Computed values

DFT-PBE run on PbHfMoO6 (F-43m) finished: calculated smallest direct gap = 1.348 eV
GW (G0W0 from PBE) run on WO3 (P4/nmm), -3% biaxial strain in (001), no Poisson relaxation finished: calculated smallest direct gap = 1.250 eV; vs experiment: unstrained WO3 (P21/c): smallest direct gap = 3.5 eV (direct optical gap, photoelectrochemical)
HSEsol run on diamond cubic Si (Fd-3m) finished: calculated smallest direct gap = 3.306 eV; vs experiment: smallest direct gap = 3.35 eV (diamond, 0 K, at zone centre)
PBE0 run on wurtzite InN (P63mc) finished: calculated smallest direct gap = 1.266 eV; vs experiment: band gap = 0.7 eV (photoluminescence)